compound; space group; case; observed; theory; remark; result
OsZn2H6; R-3; -; -; DFT (r2SCAN); -; "theoretical density 6.36 g/cm3; energy above the convex hull of competing phases -6 meV atom⁻¹; cohesive energy 2.81 eV per atom"
Cl–Si(O)(O)–O–Si(NH)–H dimers at +1% strain; -; -; -; DFT (PBE); -; "combined strain and steric hindrance energy 1.43 eV per dimer; ionization potential 5.02 eV"
Ba3AlSnF5; R3m; -; -; DFT (r2SCAN); -; atomic volume 21.9 A^3/atom
K2Ba2Ta3O10; I4/mmm; -; -; DFT (r2SCAN); -; atomic volume 14.1 A^3/atom
marcasite-type RuP2; -; (101) face; -; DFT (r2SCAN); -; workfunction 4.97 eV
O-bridged dimer H2P–Si–O–Si(O)–OCH3 (strain ε = −0.5%); -; -; -; DFT (PBE); -; "combined strain and steric hindrance energy 0.75 eV per dimer; ionization potential 4.25 eV"
Si wafer with 1×10¹⁸ atoms/cm³ B in the bulk and 1×10²¹ atoms/cm³ P initially in the top 20 nm after a 1250 °C, 0.003 s drive-in; -; -; -; VASP (r2SCAN) with the Fermi model; -; "distance the dopant is driven in 14.7 nm; Rsh 182 Ω/sq; profile abruptness at Xj 1.19 nm/decade; active dopant concentration at the surface 33.8 10¹⁹ cm⁻³"
YMgSi4N7; P63; -; -; DFT (PBEsol); -; net magnetization 0.00 μB/atom
BaSrFe2O6; R-3m; -; -; r2SCAN+U; -; atomic volume 12.6 A^3/atom
rhombohedral PrAlO3; -; -; -; hybrid DFT (HSE06); 4f levels left out; calculated energy band gap 5.59 eV
NC|Si4|H at −0.48% strain with 25×10¹² holes per cm²; -; -; -; DFT (r2SCAN); -; "Stark-effect gap shift ΔEg -1 meV; Vg -6.00 V; capacitance-equivalent SiO₂ thickness 1.68 nm"
Sc2CCl2; R-3m; -; -; optB86b-vdW; -; atomic volume 17.9 A^3/atom
SrAl2S4; P21/c; -; -; an estimate of Eu²⁺'s light (r2SCAN+U ΔSCF and a learned potential's force constants); -; "estimated Stokes shift of divalent europium luminescence 0.21 eV; est. emission FWHM (Eu²⁺, 300 K) 180 meV"
BaAg; Pnma; -; volume = 35.86 Å³/atom (diffraction); DFT (PBEsol); -; atomic volume 34.0 A^3/atom
TlBi(AsO4)2; I-4; -; -; r2SCAN+rVV10; -; ΔHf -1.34 eV per atom
ThPb3; Pm-3m; -; volume = 28.61 Å³/atom (diffraction); DFT (PBE); -; atomic volume 29.8 A^3/atom
LuNi; Cmcm; -; -; DFT (PBE); -; "theoretical density 10.28 g/cm3; cohesive energy 4.95 eV per atom; DOS at the Fermi level 0.68 per eV per atom"
fcc Ac; -; -; -; DFT (r2SCAN); -; atomic volume 46.2 A^3/atom
Cs2PbF6; P-3m1; -; -; hybrid DFT (HSE06); -; calculated energy band gap 5.80 eV
Rh on Ru(0001) at 140 °C and 100 Pa with +1.5% applied strain; -; -; -; VASP (RPBE); -; "lowest energy of exchange with the subsurface layer 0.40 eV; forward barrier of the O + H step 1.26 eV; Ea(OH + H) 0.92 eV; log10(cleaning time/s) 2.41"
Cs2LiCoH6; P-3m1; -; -; DFT (r2SCAN); -; ΔHf -0.37 eV per atom
HfCl2F2; I4/mmm; -; -; hybrid DFT (HSE06); -; calculated lowest direct bandgap 4.68 eV
silicon containing 10^18.8 gallium atoms per cm³ and grown at 950 °C; -; -; -; VASP (PBEsol); -; "log10 of the hole concentration in cm⁻³ 18.80; thermal ionisation energy of the acceptor 0.0362 eV; log10 of the compensating charge concentration in cm⁻³ 12.37; supersaturation expressed as a chemical potential difference -0.324 eV"
MgAl2SiO6; R3; -; -; DFT (r2SCAN); -; net magnetization 0.00 μB/atom
α-VIr; -; (111) face; -; r2SCAN+rVV10; -; workfunction 4.59 eV
GeO2 with 10^18 aluminum dopant atoms per cubic centimetre, synthesized at 1100 °C with the anion share set to 1; -; -; -; our DFT code (r2SCAN); an upper limit; log10 of the compensating charge concentration in cm⁻³ 12
ZnTe with 36% MgTe, doped with 10^18.5 cm⁻³ P, grown at 750 °C with anion share 0.6 and 10^−1 bar of hydrogen, annealed at 450 °C; -; -; -; VASP (PBEsol with hybrid band edges); -; "log10 of the hole concentration in cm⁻³ 17.26; supersaturation expressed as a chemical potential difference 0.264 eV"
Ba2BiSbO6; R-3; -; -; DFT (r2SCAN); -; "theoretical density 7.41 g/cm3; energy above the convex hull of competing phases -42 meV atom⁻¹; cohesive energy 4.83 eV per atom"
RhBe; Pm-3m; -; density = 9.036 g/cm³ (X-ray density); DFT (PBE); -; "theoretical density 8.65 g/cm3; cohesive energy 5.33 eV per atom; DOS at the Fermi level 0.70 per eV per atom"
Ba3OTe; Pnma; -; -; r2SCAN+rVV10; -; atomic volume 33.4 A^3/atom
SnRu6Mo12Se24; P-1; -; -; r2SCAN+rVV10; -; "energy above the convex hull of competing phases 47 meV atom⁻¹; DOS at the Fermi level 0.26 per eV per atom"
TiN/HfO2 (1.8 nm)/SiO2 (0.7 nm) gate stack with 3 vacancies in the oxygen plane, 4 vacancies in the contact plane and 1 O in the second plane; -; -; -; VASP (PBE); -; "gate voltage at threshold -0.544 V; 2D carrier density in the channel 20.6 10¹²/cm²; effective workfunction 3.66 eV"